First-principles data

Cd₃Zn₂S₃Te₂ in I4̄m2, #119 by r2SCAN meta-GGA -> lattice constant a 4.214 Å, lattice constant c 29.88 Å
Ge₂N₂O in Cmc2₁, #36, Se_N center, substituted fraction x = 1/16 by rev-vdW-DF2 (remark: doubtful: it includes the strain energy of another functional's geometry) -> substitution energy 2.62 eV
RbZn₄P₃ in R3̄m, #166, S_P center (4-fold site), substituted fraction x = 1/12 by HSE06 hybrid DFT (remark: doubtful: it includes the strain energy of another functional's geometry) -> substitution energy -0.42 eV
MgTi₂O₄ in Cmcm, #63 by AM05+U -> density of states within about 0.4 eV of the Fermi level 0.418 states/eV per atom
TaNb₆Mo₂(001) surface in C2/m, #12, 9.2 Å thick film by r2SCAN+SOC -> density of states within about 0.2 eV of the Fermi level 0.987 states/eV per atom
V₃SiC(110) surface in Cmcm, #63, 11.5 Å thick film by r2SCAN meta-GGA -> density of states within about 0.2 eV of the Fermi level 0.663 states/eV per atom
Zr₂NiAsP(112̄0) surface in P6₃/mmc, #194, 3.8 Å thick film by BEEF-vdW -> density of states within about 0.2 eV of the Fermi level 0.917 states/eV per atom
SnGeSe₄, Bi_Sn center in a sheet, substituted fraction x = 1/4 by r2SCAN meta-GGA -> lattice constant a 6.459 Å, lattice constant b 7.524 Å, height between the outermost atoms 3.171 Å, mean distance from the doped site to its 6 nearest neighbours 2.828 Å, change in area per atom 1.167 %
TaSn₄S₇Se₃ in P3m1, #156, Sᵢ (q = 0) center, 45-atom supercell, referenced to the pure elements by r2SCAN+D3(BJ)-ATM -> formation energy 1.49 eV
LaZr₂NbO₈ in I4̄, #82, Nb_Zr (q = 0) center (4-fold site), 24-atom supercell by r2SCAN meta-GGA -> net spin moment of the cell 1 μB, largest spin moment on one atom 0.340 μB
Ir₄Pt₄Cu₃Ni₃ in P1, #1 by HSE06 hybrid DFT -> density of states within about 0.4 eV of the Fermi level 0.728 states/eV per atom
SrMg2As2 in P-3m1, (11-20) surface, 13.2 Å film by r2SCAN meta-GGA -> calculated band gap 1.76 eV
EuAgCuGe₂ in F222, #22 by DFT (PBEsol) -> volume 18.6 Å³/atom
Au₄Al₃(110) surface in I4/mmm, #139, 9.8 Å thick film by r2SCAN meta-GGA -> density of states within about 0.2 eV of the Fermi level 0.298 states/eV per atom
MgAl₂B₆(101̄0) surface in P6/mmm, #191, 13.6 Å thick film by HSE06 hybrid DFT (remark: doubtful) -> work function 5.15 eV
ZrP2O6F2, neutral P vacancy in a sheet, 33-atom cell by r2SCAN+D3(BJ)-ATM -> ionization potential 6.79 eV
Hf₃AuN in Pm3̄m, #221 by r2SCAN meta-GGA -> Poisson's ratio (Hill average) 0.286, longitudinal speed of sound in a polycrystal 4.592 km/s, transverse speed of sound in a polycrystal 2.514 km/s, elastic Debye temperature 325.5 K
Pt₂Te in P6₃/mmc, #194 by r2SCAN meta-GGA -> density of states within about 0.4 eV of the Fermi level 0.436 states/eV per atom
Mg₂CoAs₂O₈ in P1̄, #2 by MACE-MPA-0 (machine-learned potential) -> volume 12.7 Å³/atom
ZrNb₂MoS₈ in Pmm2, #25 by optB86b-vdW (remark: doubtful: a missing or small moment may come from starting with too little spin, or none) -> density of states within about 0.4 eV of the Fermi level 0.556 states/eV per atom, largest spin moment on one atom 0.000 μB
aluminate sodalite Cd₄Al₆O₁₂Te, Si_Al center, substituted fraction x = 1/12 by DFT (PBEsol) (remark: doubtful) -> substitution energy 1.04 eV
RhZn2Ga in P4/mmm, neutral Rh-on-Zn antisite, 32-atom cell by HSE06 hybrid DFT -> density of states within about 0.4 eV of the Fermi level 0.274 states/eV per atom
Y₃Bi₂S in P3̄m1, #164 by SevenNet-0 (machine-learned potential) -> shear modulus (Hill average) 19.72 GPa, Young's modulus (Hill average) 53.58 GPa, elastic constant C11 89.74 GPa, elastic constant C12 46.84 GPa, elastic constant C13 54.58 GPa, elastic constant C33 77.28 GPa
VNi6Ge6 in P6/mmm, (10-11) surface, 3.8 Å film by r2SCAN meta-GGA -> work function 4.63 eV
BaAgSn in P2₁3, #198 by SevenNet-0 (machine-learned potential) (remark: without LO-TO splitting) -> highest zone-center phonon 156 cm-1
GaBiO₄ in Cmmm, #65, S_O center (next to 1 Bi and 2 Ga), substituted fraction x = 1/16 by HSE06 hybrid DFT -> calculated widest gap near the Fermi level 1.119 eV, calculated gap between filled and empty levels 0.040 eV
VMo₅(100) surface in Cmmm, #65, 6.6 Å thick film by DFT (PBEsol) -> calculated band gap 0.00 eV
Zr₃In₂Al in P4/mmm, #123, Tl_Al center, substituted fraction x = 1/4 by WC -> density of states within about 0.4 eV of the Fermi level 0.702 states/eV per atom
MoVPt₂Se₈ in P2, #3, two-dimensional crystal, layer count 1 by r2SCAN meta-GGA (remark: doubtful) -> electron affinity 5.11 eV
MgZnO₂ in I4̄2d, #122, at a (001) biaxial strain of +0.75% by DD-RSH-CAM -> calculated widest gap near the Fermi level 5.310 eV, calculated gap between filled and empty levels 5.310 eV [experiment: MgZnO2 (alloy, P63mc): band gap 4.5 eV (film)]
Y3AlO in Pm-3m by HSE06 hybrid DFT -> density of states within about 0.4 eV of the Fermi level 0.516 states/eV per atom
Ag₈In₂Ga in C2/m, #12 by MS0 (remark: doubtful: it includes the strain energy of another functional's geometry) -> formation energy -0.06 eV/atom